DFT results

formula; space group; case; functional; remark; result; experiment
TiHfGe2Si2; F222; -; DFT (PBEsol); -; compression modulus 138 GPa; -
AuCu3-type In3Y; -; (111) slab, film 10.5 angstroms in thickness; rVV10; -; electron work function 4.16 eV; -
WNbC; P4/nmm; substitutional Ta impurity at the Nb site, 1 in every 8 substituted; SCAN; -; near-Fermi-level density of states (DOS, window half-width ≈ 0.4 eV) 0.477 states/eV per atom; -
alpha-cristobalite SiO2; P41212; -; rigid-ion Morse (force field); -; volume per atom 13.3 A^3/atom; volume 14.11 Å³/atom (10 K, diffraction)
CoF2; P42/mnm; Al substituting for Co, under -1.6% of biaxial strain in the (001) plane, 1 in 8; DFT (r2SCAN); doubtful: it includes the strain energy of another functional's geometry; energy of substitution -4.00 eV; -
RbCs; Pm-3m; (110) slab, film 16.3 angstroms in thickness; DFT (PBE); -; "mean nearest-neighbour distance 5.066 Å; height difference between the highest and lowest nuclei in the film 12.61 Å; minimum nearest-neighbour distance 5.061 Å"; -
BN; F-43m; (110) slab, film 9.0 angstroms in thickness; WC; doubtful: it includes the strain energy of another functional's geometry; surface formation energy 3.15 J/m²; -
InLa6Mg; Cm; -; DFT (PBE); -; "cell length a 13.16 Å; cell length b 3.752 Å; c lattice constant 12.37 Å; density 5.978 g/cm³; mean nearest-neighbour distance 3.411 Å; lattice parameter β (conventional cell) 117.8 deg"; -
FeMnVTi; P4mm; (110) slab, film 6.1 angstroms in thickness; AM05; doubtful; electron work function 4.19 eV; -
W3MoS4Se4; P1; neutral Se vacancy (site 4 of 4), 24-atom cell; PBE0@PBE; -; "calculated largest spacing between adjacent energy levels near the Fermi level 1.550 eV; calculated occupied-unoccupied gap 1.550 eV"; -
SnGeO4; P2; -; MACE-MPA-0 (machine-learned potential); -; highest Gamma-point phonon wavenumber of the calculated cell 789.6 cm-1; -
SbTe; P-3m1; (10-10) slab, film 8.7 angstroms in thickness; DFT (PBEsol); -; surface formation energy 0.48 J/m²; -
Ga2In2SbP3; R3m; -; PET-MAD-S 1.6 (machine-learned potential); -; "elastic constant C44 29.45 GPa; highest Gamma-point phonon wavenumber of the calculated cell 364.7 cm-1; polycrystalline Poisson's ratio ν (Hill average) 0.282; empirically estimated Vickers hardness 4.653 GPa; polycrystalline longitudinal sound velocity 4.572 km/s; speed of sound (shear waves, polycrystal) 2.518 km/s"; -
Ni9PtFe2; P4/mmm; substitutional Cu impurity at the Ni site (site 1 of 4), dopant: Cu, 11.1%; PW91; -; "near-Fermi-level density of states (DOS, window half-width ≈ 0.4 eV) 1.038 states/eV per atom; spin polarisation of the electronic states near the Fermi level -49.51 %; net spin magnetization integrated over the cell 10.3 μB; largest atomic spin magnetic moment 2.814 μB"; -
HgMgO2; C2; -; RPBE+D3; doubtful: so small a gap may close between the k-points; calculated electronic band gap 0.09 eV; -
Mo2WTa3; Amm2; (010) slab, film 4.8 angstroms in thickness; DFT (PBEsol); -; near-Fermi-level density of states (DOS, window half-width ≈ 0.2 eV) 1.073 states/eV per atom; -
Al2CuAg; P4mm; (110) slab, film 9.9 angstroms in thickness; DFT (PBE); -; near-Fermi-level density of states (DOS, window half-width ≈ 0.2 eV) 0.428 states/eV per atom; -
KI; -; slab cut parallel to the (001) plane, approx. thickness 10 Å, Na instead of the outermost K; r²SCAN+D4; -; valence band maximum below the vacuum level 6.41 eV; -
ramsdellite MnO2; -; -; DFT (PBEsol); not the ground state; volume per atom 9.9 A^3/atom; volume 9.85 Å³/atom (diffraction)
Ti3ZrSi8; Amm2; neutral Zr on the Ti site (site 1 of 2), supercell size: 36 atoms, reference: pure elements; DFT (PBEsol); -; formation enthalpy -0.01 eV; -
Ti2LaKO6; Fm-3m; -; SevenNet-l3i5 (machine-learned potential); -; formation energy -3.00 eV/atom; -
L10 NiFe; P4/mmm; (110) surface, 8.9 Å film; DFT (PBE); doubtful; spin polarisation of the electronic states near the Fermi level -70.39 %; -
3C-Ag; -; -; DFT (PBE); -; Fermi velocity averaged over the Fermi surface 13.88 10⁵ m/s; -
AlCl3; C2/m; two-dimensional (2D) nanosheet, 3-layer; PBE+D3(BJ); -; valence band maximum below the vacuum level 7.79 eV; -
TiZrSi4; P2_1/m; (010) slab, film 7.3 angstroms in thickness; optB88-vdW; -; electron work function 4.31 eV; -
B20 RuGe; P2_13; (001) slab, film 9.7 angstroms in thickness; DFT (PBE); -; electron work function 4.67 eV; -
AlVO4; I-4m2; -; DFT (LDA); -; volume per atom 9.8 A^3/atom; -
NiMoSi; F-43m; (110) slab, film 7.8 angstroms in thickness; PET-OMat-S (machine-learned potential); -; surface formation energy 1.60 J/m²; -
Ge-I; -; (001) slab, 12.8 Å thick hydrogen-passivated film; DFT (PBE); -; calculated direct gap Eg,dir 0.645 eV; -
Cd2Pb2SeS3; I4/mmm; -; MACE-MPA-0 (machine-learned potential); -; formation energy -0.48 eV/atom; -
BaH2GeO4; I-42d; -; PBEsol+D3(BJ); doubtful: it includes the strain energy of another functional's geometry; formation energy -1.94 eV/atom; -
WHfO4; Cmmm; (010) slab, film 3.5 angstroms in thickness; DFT (r2SCAN); -; electron work function 4.79 eV; -